DFT results

triclinic Ag16In15OsTe24Se8 (space group #1)
functional: HSE06
computed band gap: 0.6 eV

La2SnSe (space group I41/amd)
functional: r²SCAN+rVV10
energy of formation: -1.6 eV per atom

tetragonal intermetallic Sc2Rh3Au3 (space group #99)
functional: r2SCAN
volume: 16 Å³ per atom

tetragonal intermetallic Pd2Ag2Al (space group #139)
functional: r2SCAN
shear modulus: 48 GPa
Young's modulus: 128 GPa

triclinic lanthanum platinum germanide (La27Pt17Ge) (space group #1)
functional: r2SCAN
bulk modulus: 61 GPa

hexagonal intermetallic YRh5 (space group #191), (10-12) surface
functional: r2SCAN
surface energy: 2.1 J/m²

monoclinic titanium niobium carbide (Ti5NbC3) (space group #12)
functional: r2SCAN
shear modulus: 64 GPa
Young's modulus: 167 GPa

orthorhombic Al10Ge2O19 (space group #36)
functional: r2SCAN
electrons' distance to the next band at their edge: 1.52 eV
holes' least distance to the next band, among the states near their edge: 0.00 eV
hole mass in the lightest direction: 4.76 mₑ
distance from the holes' edge to the other spin's: 0.00 eV
holes' distance to the next band at their edge: 0.17 eV

Pd3Pt4 (space group Immm), (017) surface
functional: r2SCAN
adsorption energy of whole H2S in r2SCAN: -0.92 eV

monoclinic lithium yttrium iodide (LiYI4) (space group #10)
functional: r²SCAN+D4
net moment: 0.0 μB per atom

triclinic Ag8Zn3NiSc4F28 (space group #2)
functional: r2SCAN
bulk modulus: 69 GPa

tetragonal intermetallic ZrCdZn2 (space group #123), spin-unpolarized
functional: r2SCAN
density: 7.73 g/cm³
cohesive energy: 2.64 eV/atom
states at Fermi level: 0.399 per eV per atom

rhombohedral calcium nitride (Ca3N2) (space group #167)
functional: r2SCAN
shear modulus: 41 GPa
Young's modulus: 105 GPa

monoclinic GeSeS (space group #14)
functional: HSE06+D3
volume: 24 Å³ per atom

beta-YF3, oxygen interstitial (O_i)
functional: r²SCAN, against HSE06's band edges
defect's donor level, below the conduction-band bottom: 8.00 eV
defect's acceptor level, above the valence-band top: 4.45 eV
defect's deepest level, from the nearer band edge: 4.59 eV

monoclinic lanthanum zinc iridium oxide (La2ZnIrO6) (space group #14)
functional: r2SCAN
shear modulus: 50 GPa
Young's modulus: 136 GPa

monoclinic indium gallium telluride (InGa2Te3) (space group #12)
functional: vdW-DF3-opt2
energy of formation: -0.3 eV per atom

orthorhombic hafnium niobium boride (Hf3Nb2B6) (space group #65)
functional: r2SCAN
net moment: 0.0 μB per atom

orthorhombic intermetallic La5Sn4 (space group #62)
functional: r2SCAN
volume: 34 Å³ per atom
experiment: volume 32.83 Å³/atom (diffraction)

β′-LiZr2(PO4)3
functional: r²SCAN+rVV10
volume: 14 Å³ per atom
experiment: volume 13.55 Å³/atom (diffraction)

matlockite-type SrClF (space group #129)
functional: HSE06
volume: 20 Å³ per atom
experiment: volume 19.74 Å³/atom (diffraction)

orthorhombic Hf2Sb3Te (space group #58)
functional: r²SCAN+rVV10
energy of formation: -0.5 eV per atom

B1 MgO, lithium interstitial (Li_i)
functional: the study of a defect (r²SCAN, against HSE06's band edges)
defect's formation energy in mid-gap, under the growth that favours it: 2.06 eV
interstitial's formation energy in mid-gap, from its element: 2.03 eV

Ra3Bi2O8 (space group R-3m), (11-23) surface
functional: r2SCAN
surface energy: 0.5 J/m²